Crystal  Symmetry  System  expt.  Functional  Remark  Result
europium disilicide (EuSi2)  No. 141  -  -  DFT-r2SCAN  -  G 49 GPa; Young's modulus 117 GPa
AlZnPt2  No. 139  -  -  DFT-r2SCAN  -  net spin moment 0.0 μB/atom
CoCa  No. 194  -  -  DFT-r2SCAN  -  formation enthalpy 0.3 eV per atom
HfZnCu2Te4  No. 111  -  -  HSEsol  -  computed min. direct gap 2.38 eV; bandgap calculated with spin–orbit coupling (SOC) 2.03 eV; theoretical density 6.68 g/cc; E_hull (compound itself excluded from the hull) 51 meV per atom
zinc indium telluride (ZnIn2Te4)  No. 82  -  band gap 1.4 eV (roughly, a direct gap, at an unstated temperature, by optical absorption)  DD-RSH-CAM with spin-orbit coupling  -  computed energy band gap 1.7 eV
Os3ScB4  No. 63  -  volume 10.68 Å³/atom (diffraction)  DFT-r2SCAN  -  mean atomic volume 11 Å^3/atom
Eu2Zn2P3  C2/m  -  -  DFT-PBE  -  formation enthalpy -0.9 eV per atom
HfLu2BaO6  No. 4  -  -  DFT-HSE06  -  formation enthalpy -3.5 eV per atom
BiMnSe2Br  C2/m  -  -  r2SCAN+rVV10  -  site magnetic moment (max.) 4.42 Bohr magnetons; saturation magnetic polarisation Js 0.00 T; energy change from FM to the most stable non-FM ordering -26.5 meV per magnetic atom
Zn2Sr  No. 74  -  -  DFT-PBE  -  theoretical density 4.99 g/cc; E_hull (compound itself excluded from the hull) -30 meV per atom; cohesive energy of the solid 1.52 eV per atom; density of states at the Fermi energy 0.62 per eV per atom
Fe2O3  P63/mmc  -  Fe2O3 (R-3c): formation enthalpy -823 kJ/mol (298 K)  r2SCAN+U  -  formation enthalpy -1.6 eV per atom
MnBa3S5  No. 176  transition: Néel  -  r2SCAN+rVV10 fit to orders, mean field  -  molecular-field Néel point (fit to ordered spin states) 292 K
ZrNa2S3  No. 12  -  -  DFT-r2SCAN  -  mean atomic volume 21 Å^3/atom
IrNa4O5  No. 2  -  -  DFT-r2SCAN  -  computed energy band gap 1.0 eV
Si2O3ClF  No. 31  -  -  r2SCAN+rVV10  -  formation enthalpy -2.8 eV per atom
PtSr2  No. 225  -  -  the RPA on formation and cohesion (on PBEsol's orbitals)  -  formation energy E_f at the RPA level -0.64 eV per atom
NiHoC2  No. 38  -  -  DFT-r2SCAN  4f moments left out  net spin moment 0.0 μB/atom
RbAlF4  P4/mbm  -  -  DFT-HSE06  -  computed energy band gap 9.7 eV
SrNiSi  P213  -  -  DFT-r2SCAN  -  theoretical density 4.66 g/cc; E_hull (compound itself excluded from the hull) -27 meV per atom; cohesive energy of the solid 4.26 eV per atom; density of states at the Fermi energy 0.20 per eV per atom
erbium oxyfluoride (ErOF)  No. 129  -  -  DFT-r2SCAN  4f levels left out  computed energy band gap 3.4 eV
Fe2Li7O2Cl9  No. 71  -  -  DFT-r2SCAN  -  mean atomic volume 17 Å^3/atom
Pr2S3F  No. 10  -  -  DFT-r2SCAN  -  theoretical density 5.10 g/cc
cubic chromium nitride  -  -  density 6.14 g/cm³ (cubic, theoretical density), cohesive energy 5.14 eV per atom (NaCl type)  DFT-r2SCAN  -  theoretical density 6.17 g/cc; E_hull (compound itself excluded from the hull) -321 meV per atom; cohesive energy of the solid 5.00 eV per atom
RuCs2H5  No. 12  -  -  DFT-r2SCAN  -  theoretical density 4.06 g/cc; E_hull (compound itself excluded from the hull) -59 meV per atom; cohesive energy of the solid 2.63 eV per atom
rock-salt LaSb  Fm-3m  -  -  mBJ  -  computed minimum direct gap minus fundamental gap with the modified Becke–Johnson potential 0.39 eV
chloryl fluoride (ClO2F)  No. 2  -  -  r2SCAN+rVV10  -  net spin moment 0.0 μB/atom
SmSCl  No. 59  -  -  vdW-DF-cx  -  mean atomic volume 27 Å^3/atom
Tl3SbS3  No. 160  -  band gap 1.78 eV (optical spectroscopy)  DD-RSH-CAM with spin-orbit coupling  -  computed energy band gap 1.0 eV
YLu3Li4O8  No. 115  -  -  DFT-r2SCAN  -  formation enthalpy -3.2 eV per atom
zinc azide (Zn(N3)2)  No. 5  -  -  DFT-r2SCAN  -  net spin moment 0.0 μB/atom
lithium orthoborate (Li3BO3)  No. 9  -  -  DFT-HSE06  -  computed energy band gap 6.8 eV
NbHS2  No. 194  -  -  DFT-PBE  -  mean atomic volume 18 Å^3/atom